First-principles data

Task: estimate the GLLB-SC result for a nanosheet of Bi3SbSeSTe4.
Answer: theoretical lowest direct bandgap 1.922 eV

Q: What does HSE06@PBE give for orthorhombic HfSrO3 (Cmcm, #63)?
A: The theoretical lowest direct bandgap is 5.808 eV.
When HfSrO3 (Pnma) is measured, the band gap is 6.1 eV (film, spectroscopic ellipsometry).

Q: What does vdW-DF give for orthorhombic In2ScYN4 (Fmmm, #69) (uniaxial strain ∥ [010]: +1.5%)?
A: The theoretical lowest direct bandgap is 1.052 eV.

Task: estimate the HSEsol result for monoclinic Ti3Bi4O12 (C2/m, #12).
Answer: theoretical lowest direct bandgap 3.803 eV

Task: estimate the MS2 result for trigonal WSSe (P-3m1, #164) (uniaxial strain ∥ [11-20]: +2%).
Answer: theoretical lowest direct bandgap 1.663 eV
When WSSe (alloy, P63/mmc) is measured, the optical gap is 1.77 eV (1 layer, micro-photoluminescence peak).

Task: estimate the r2SCAN result for tetragonal Re2AuCuO8 (I-4, #82) (in the NaAuRe2O8 lattice).
Answer: theoretical lowest direct bandgap 0.757 eV

Q: What does AM05 give for monoclinic ordered InP0.75As0.25 (Cm, #8) ((010) in-plane biaxial strain of -1%)?
A: The theoretical lowest direct bandgap is 0.355 eV.

Q: What does GLLB-SC give for Rb2Se3 (Cmc21) (-0.75% uniaxial strain along [010])?
A: The theoretical lowest direct bandgap is 1.703 eV.

Q: What does HSE03 give for ScGe2SbTe5 (P3m1)?
A: The theoretical lowest direct bandgap is 0.588 eV.

Task: estimate the AM05 result for rhombohedral TiBaO3 ((0001) in-plane biaxial strain of +2%).
Answer: theoretical lowest direct bandgap 2.987 eV
When unstrained TiBaO3 (tetragonal, P4mm) is measured, the smallest direct gap is 3.13 eV (single crystal, 298 K, from k^2 extrapolation, optical absorption edge).

Q: What does PBEsol give for zinc-blende CdS (F-43m) (+1.5% biaxial strain in the (110) plane, other dimensions held)?
A: The theoretical lowest direct bandgap is 0.908 eV.
As measured, unstrained CdS (zincblende, F-43m) has a band gap of 2.31 eV.

Q: What does LDA give for a nanosheet of ordered Mg0.5Cd0.5Br2?
A: The theoretical lowest direct bandgap is 3.465 eV.